crystal, symmetry, case, measured, method, result
stannite Cu2CdSnSe4, I-42m, -, volume 24.26 Å³/atom (diffraction), r²SCAN+rVV10, volume 24.2 Å³ per atom
Ca2MnTiO5, Ima2, -, -, "HSE06, on the structure from r²SCAN+U", electronic part of the relative permittivity (εel) 4.16
tetragonal HfO6V2, #136, -, -, HSE06 hybrid DFT, magnetic moment per atom 0.22 μ_B/atom
La2C, R-3m, compare: elements, -, DFT-LDA, LDA equilibrium volume 25.70 Å³ per atom; formation energy in the local density approximation -0.099 eV per atom
trigonal H5Mn8, #164, -, -, r2SCAN meta-GGA, volume 9.4 Å³ per atom
CaNb2O(P4O13)(P2O7), C2/m, -, -, r2SCAN meta-GGA, calculated density 2.97 g/cm³; signed distance to the hull of all other phases (positive above) 52 meV/atom; cohesive energy 5.70 eV per atom
BeGeAsP, Cc, -, -, Boltzmann equation in r²SCAN, "ratio of coherence conductivity κc to total lattice thermal conductivity κL at room temperature (BTE with the r2SCAN functional) 0.10 %; anisotropy factor κ_lat(max)/κ_lat(min) at room temperature from the BTE with the r2SCAN meta-GGA 1.10; r2SCAN BTE phonon thermal conductivity κph in the direction of poorest heat conduction at room temperature 45.93 W/(m K); mean fractional phonon linewidth at room temperature from r²SCAN Boltzmann transport calculations 0.29 %; Tr(κL)/3 at room temperature from DFT (r2SCAN) and the Boltzmann transport equation 47.84 W/(m K); isotropically averaged lattice contribution to the thermal conductivity for a crystallite size of 20 nm at room temperature (DFT, r2SCAN) 5.52 W/(m K)"
Hf2Ti2C3, R-3m, -, -, DFT (PBEsol), electron-phonon-coupling-weighted log-average phonon energy 29.2 meV; λep⟨(ħω)²⟩ 462 meV²
tetragonal As4Cd2GeSi(101), #82, -, -, r²SCAN+rVV10, specific surface energy 0.82 J m⁻²
tetragonal Al14O33Sr12, #82, -, -, HSE06 hybrid DFT, magnetic moment per atom 0.00 μ_B/atom
monoclinic Al2GaP3, #9, -, -, r²SCAN+rVV10, calculated band gap 1.86 eV
rhombohedral CoNd2S, #166, -, -, r2SCAN meta-GGA, volume 24.4 Å³ per atom